Simulation summary

Formula, Space group, Case, experimental value, Method, Remark, Result
monoclinic NaLiZnGeSe₄, Pc, -, -, optB88-vdW, -, average electron effective mass 0.27 m₀
NiB2, P63/mmc, -, -, rVV10, -, computed bandgap energy 0.00 eV
orthorhombic gold aluminum oxide (AuAlO₂), Pna2₁, -, -, DFT (PBEsol), -, transverse wave speed cT in a polycrystalline solid 2.131 km s⁻¹; θD from the mean sound velocity 282.9 K
PtAu, R-3m, on the lattice of PtPd, -, HSE03, -, density of states within about 0.2 eV of the Fermi energy 0.378 states/eV per atom; average Fermi velocity 9.370 10⁵ m/s
LaIrAl5, P4/mmm, -, -, DFT (r2SCAN), -, V/N 19.3 Å3/atom
orthorhombic KTaO₃ (potassium tantalum oxide), Cmmm, -, "KTaO3 (perovskite, Pm-3m): band gap 3.5 eV (approximate)", B3LYP, -, computed bandgap energy 4.04 eV
chalcopyrite AgAlS2, I-42d, +1.2% biaxial strain in the (001) plane, unstrained AgAlS2 (I-42d): volume 20.80 Å³/atom (diffraction), hybrid DFT (HSE06), -, V/N 21.5 Å3/atom
MnCo3, Pm-3m, -, "Co0.75Mn0.25 (alloy, Fm-3m): saturation moment per atom 0.5 μB (magnetisation)", r2SCAN+SOC, -, net magnetization 2.24 μ_B/atom
orthorhombic strontium gallium tin germanide (Sr₃Ga₂SnGe), Imm2, -, -, DFT (PBEsol), -, density of states within about 0.2 eV of the Fermi energy 0.305 states/eV per atom; GH 29.80 GPa; isotropic Young's modulus in the Voigt–Reuss–Hill (VRH) scheme 72.22 GPa; νH 0.212; polycrystalline P-wave velocity 4.050 km s⁻¹; transverse wave speed cT in a polycrystalline solid 2.449 km s⁻¹
orthorhombic ordered Ti₃Te₁.₅Se₀.₅, Amm2, -, -, rVV10, -, V/N 21.8 Å3/atom
BiSeO, I4/mmm, -, -, DFT (LDA), -, V/N 19.8 Å3/atom
rock-salt RbCl, Fm-3m, -, "band gap 8.2 eV (rocksalt, 80 K, direct, Γ15(3/2)-Γ1 interband threshold, optical absorption)", hybrid DFT (HSE06), -, computed direct band gap 6.169 eV
orthorhombic magnesium cadmium zinc telluride (Mg₂CdZnTe₄), Amm2, -, -, r2SCAN-L, -, average electron effective mass 0.17 m₀
monoclinic In₃GaP₃As, Cm, -, -, rSCAN, -, computed bandgap energy 0.72 eV
rhombohedral cesium potassium silver antimonide (Cs₃K₂AgSb₂), R3̄m, -4.5% biaxial strain in the (0001) plane, -, r2SCAN+SOC, -, V/N 38.8 Å3/atom
rhombohedral rubidium rhodium telluride (RbRhTe₂), R3̄m, -, -, DFT (PBEsol), doubtful, mean clamped-ion dielectric constant 16.85; long-wavelength index of refraction (isotropic average) 4.104
CrB-type yttrium monosilicide, Cmcm, -, -, vdW-DF3-opt2, without LO-TO splitting, highest optical phonon frequency at Γ 337 cm-1
Y2Ag2SeS3, Cm, -, -, r2SCAN0, -, computed bandgap energy 3.88 eV
trigonal Hf₆N₂O, P3̄1m, -, -, WC, -, density of states within about 0.4 eV of the Fermi energy 0.661 states/eV per atom
K2ZrH6, P-62m, -, -, HLE16, -, hole conductivity effective mass (directional harmonic mean) 2.924 m₀
tetragonal lutetium osmium silicide (LuOs₂Si₂), I4/mmm, -, -, optB88-vdW, -, density of states within about 0.4 eV of the Fermi energy 0.553 states/eV per atom
cubic Sc₂PtPd intermetallic, Fm3̄m, -, -, DFT (r2SCAN), without LO-TO splitting, highest optical phonon frequency at Γ 250 cm-1
hexagonal HfPtGa intermetallic, P6₃/mmc, -, -, hybrid DFT (HSE06), without LO-TO splitting, highest optical phonon frequency at Γ 229 cm-1
orthorhombic Ca₂RhNiZn intermetallic, Imm2, at 6 GPa, -, r2SCAN+rVV10, -, density of states within about 0.2 eV of the Fermi energy 0.390 states/eV per atom